BiTl4Cu4Cs4Sb3 [R3m]; PET-OMat-S (machine-learned potential) (remark: without LO-TO splitting); highest phonon wavenumber at q = 0 (without LO–TO splitting): 159 cm-1
Ir2AgCu3Al2 [R3m], -1% biaxial strain in the (0001) plane; GGA-PBEsol; mean atomic volume: 13.1 A^3/atom
SnAuCo2 [P4/mmm], +2% (100) biaxial strain; r²SCAN; magnetic moment: 0.81 Bohr magnetons per atom
Cr3Cu2SbSe8 [R-3m], uud spin arrangement; r²SCAN; max. atomic spin moment ms: 3.047 Bohr magnetons; energy relative to the ferromagnetically initialized state: 41.24 meV per Cr atom
MnCr2SiSe6 [R3], +2% biaxial strain in the (0001) plane, other dimensions held; HSE; theoretical bandgap energy: 0.77 eV
TaSiC2 [P3m1], -1.6% (0001) biaxial strain; r²SCAN; lattice parameter along the a axis: 3.171 angstrom; cell length c: 27.61 angstrom; ρ: 8.049 g/cm³; average nearest-neighbour interatomic distance: 1.949 angstrom; distance from tantalum to the closest atom in its first coordination shell: 2.026 angstrom; largest Ta–ligand distance in the first coordination shell: 2.215 angstrom
TaVO4 [P2/c]; HSE; ΔHf: -2.91 eV/atom
V4AuAlB2 [P-6m2]; AM05; electronic density of states near the Fermi level (within about 0.2 eV): 0.469 states/eV per atom
SnCd3Pb2S6 [P3m1], using the Pb2Cd3SnSe6 cell parameters; MS-PBEl (remark: doubtful: a control may not isolate what it is meant to, or may not be quite as described); lowest photon energy hν with α ≥ 10 μm⁻¹: 1.862 eV; power reflection coefficient at 589 nm: 36.46 %; n at 589 nm: 3.882; optical extinction coefficient at a wavelength of 589 nm: 0.777; n at 193 nm: 1.300; optical extinction coefficient at a wavelength of 193 nm: 1.579
YSc3N2 [P6_3/mmc], +1.2% (0001) biaxial strain; PET-MAD-S 1.6 (machine-learned potential); mean atomic volume: 17.1 A^3/atom
VSeS [Pm], (001)-layered antiferromagnetic order; r2SCAN+D3(BJ); magnetic moment: 0.01 Bohr magnetons per atom
NbAu7 [Fm-3m]; HSE; ΔHf: 0.20 eV/atom
In4BAs3Sb2 [Cm], on the lattice of Ga4BAs3Sb2; r²SCAN; average nearest-neighbour interatomic distance: 2.338 angstrom; mean distance between the indium site and the 4 closest atoms: 2.544 angstrom
Al2Li2Se3Te [Pm], using the In2Al2Se3Te cell parameters; rev-vdW-DF2; average nearest-neighbour interatomic distance: 2.430 angstrom; mean distance between the lithium site and the 4 closest atoms: 2.918 angstrom
Fe2LiB2 [I4/mmm]; GGA-PBEsol; ΔHf: -0.10 eV/atom
Cu3NbSe4 [I-42m]; M05-2X; theoretical bandgap energy: 3.64 eV; vs experiment: Cu3NbSe4 (P-43m): optical gap = 2.17 eV (from a Tauc plot for direct transitions, at an unstated temperature, by diffuse reflectance, on a powder)
Nb5TiB3 [R3]; PET-OMat-S (machine-learned potential); B0: 167 GPa
ZnLaPS [R-3m]; r²SCAN; mean atomic volume: 23.3 A^3/atom
AlB2N3 [C2/m], at 0.5 gigapascals; revTPSS (remark: doubtful); hole conductivity effective mass (directional harmonic mean): 1.011 m_0
Zn2MgO3 [P3m1]; HSE06@PBE; theoretical bandgap energy: 3.06 eV; vs experiment: Zn2MgO3 (alloy, P63mc): band gap = 3.99 eV (film, optical transmission)
chalcopyrite MgSiP2 [I-42d], uniaxial [110] strain of -1.5%; r²SCAN; average electron effective mass: 0.34 m_0
Al4RuCoRh2 [R-3m]; r²SCAN; ΔHf: -0.93 eV/atom
MnNiSi [P63/mmc], at 6 GPa; HSE; theoretical bandgap energy: 0.00 eV
ZrNi4S4 [I-42m]; MS1; electronic density of states near the Fermi level (within about 0.2 eV): 0.892 states/eV per atom
Cd3MgS2Se2 [R3m]; GGA-PBEsol; ΔHf: -0.70 eV/atom
Ag5ZrLu4 [P4/mmm], [001], [110] shear strain component = +1.8%; GGA-PBEsol; electronic density of states near the Fermi level (within about 0.2 eV): 0.776 states/eV per atom; E_strained − E_unstrained: 0.907 meV/atom; τ: 0.792 GPa
Au4TiMg [Cmmm]; r2SCAN+SOC; ΔHf: -0.54 eV/atom
C3H5N3O8 [Cmc21], at 4 GPa; rVV10 (remark: doubtful); average electron effective mass: 6.42 m_0
InAgSTe [R3m]; GGA-PBEsol (remark: without LO-TO splitting); highest phonon wavenumber at q = 0 (without LO–TO splitting): 221 cm-1
Ca2Ir4ZnSi3 [P-4m2]; SevenNet-l3i5 (machine-learned potential); single-crystal elastic constant C44: 35.07 GPa; Poisson's ratio (Hill): 0.384; vL (polycrystal): 4.638 km s⁻¹; transverse acoustic velocity vT in polycrystalline form: 2.013 km s⁻¹; ΘD (elastic): 261.6 K
SnNiRu2 [P4/mmm]; DFT-LDA; single-crystal elastic constant C13: 216.6 GPa; single-crystal elastic constant C33: 322.3 GPa; single-crystal elastic constant C44: 177.7 GPa; Poisson's ratio (Hill): 0.307; vL (polycrystal): 5.902 km s⁻¹; transverse acoustic velocity vT in polycrystalline form: 3.115 km s⁻¹
PtNiNb [Pma2]; DFT-LDA; magnetic moment: 0.00 Bohr magnetons per atom